Formula & Symmetry & System & Method & Volume [Å^3/atom] & measured \\
\hline
Pd$_{6}$C & C2/c & - & DFT (r2SCAN) & 14.0 & - \\
Sr$_{3}$Nb$_{2}$O$_{7}$ & I4/mmm & - & DFT (r2SCAN) & 14.0 & - \\
BiPd$_{2}$Te$_{2}$ & P6$_{3}$/mmc & - & r2SCAN+rVV10 & 23.8 & - \\
Cu$_{2}$Mn(AsO$_{4}$)$_{2}$ & P$\bar{1}$ & - & r2SCAN+U & 12.1 & - \\
Ru$_{3}$Al$_{2}$B$_{2}$ & Cmmm & - & DFT (r2SCAN) & 11.1 & - \\
In2W3O12 & Pbcn & - & DFT (r2SCAN) & 18.7 & volume = 18.38 Å³/atom (diffraction) \\
Mg3MnO4 & C2/m & - & r2SCAN+U & 9.7 & - \\
Zn$_{2}$TaN$_{3}$ & Cmc2$_{1}$ & without spin polarization & hybrid DFT (HSE06) & 13.9 & - \\
BaPb2Bi2 & R-3m & - & r2SCAN+rVV10 & 37.8 & - \\
W$_{15}$IrB$_{16}$ & C2 & - & DFT (r2SCAN) & 10.3 & - \\
Ba4Pt3O9 & P1 & - & r2SCAN+rVV10 & 15.7 & - \\
Ni$_{2}$MnTe$_{3}$ & P2$_{1}$/m & - & r2SCAN+rVV10 & 22.0 & - \\
MoSi2-type Hf$_{2}$Cu & - & - & DFT (r2SCAN) & 18.5 & volume = 18.64 Å³/atom (diffraction) \\
Ga4SiO8 & C2/m & - & hybrid DFT (HSE06) & 10.5 & - \\
Sr$_{2}$AgAl$_{7}$ & P4mm & - & DFT (r2SCAN) & 21.9 & - \\
Zr$_{5}$Si$_{2}$As$_{2}$ & Cmce & - & DFT (r2SCAN) & 19.1 & - \\
AgGeSiP$_{3}$ & Cc & - & DFT (r2SCAN) & 20.1 & - \\
HfW$_{4}$O$_{12}$ & I4/mmm & - & r2SCAN+U & 12.7 & - \\
Ba2CuCd & P63/mmc & - & vdW-DF-cx & 38.1 & - \\
Ba$_{16}$Sc$_{7}$TiMo$_{8}$O$_{48}$ & Fmm2 & - & r2SCAN+U & 13.7 & - \\
BaSn2Br6 & P21/c & - & HSE06+D3 & 31.1 & - \\
P$_{2}$Te$_{2}$O$_{9}$ & Cc & - & r2SCAN+rVV10 & 12.9 & volume = 13.21 Å³/atom (298 K, diffraction) \\
TiCo$_{6}$P$_{4}$ & P$\bar{6}$m2 & - & DFT (r2SCAN) & 11.1 & - \\
La$_{4}$Zn$_{2}$O & I4/mmm & - & r2SCAN+rVV10 & 26.6 & - \\
TiMn$_{3}$ & Cm & - & DFT (r2SCAN) & 14.1 & - \\
CuBiSbAs & P4/mmm & - & DFT (r2SCAN) & 23.2 & - \\
Li$_{3}$BS$_{3}$ & Pnma & - & r2SCAN+rVV10 & 17.7 & volume = 18.05 Å³/atom (293 K, diffraction) \\
Rb$_{2}$Gd$_{2}$Sb$_{2}$Se$_{9}$ & C2/m & - & r2SCAN+rVV10 & 28.9 & - \\
NaCuHf$_{2}$Se$_{5}$ & Cmcm & - & r2SCAN+rVV10 & 23.0 & volume = 23.10 Å³/atom (diffraction) \\
YAl & Cmcm & - & r2SCAN+rVV10 & 24.6 & - \\
NaSmO2 & I41/amd & - & DFT (r2SCAN) & 14.7 & - \\
YZrO$_{3}$ & C2 & - & DFT (r2SCAN) & 13.8 & - \\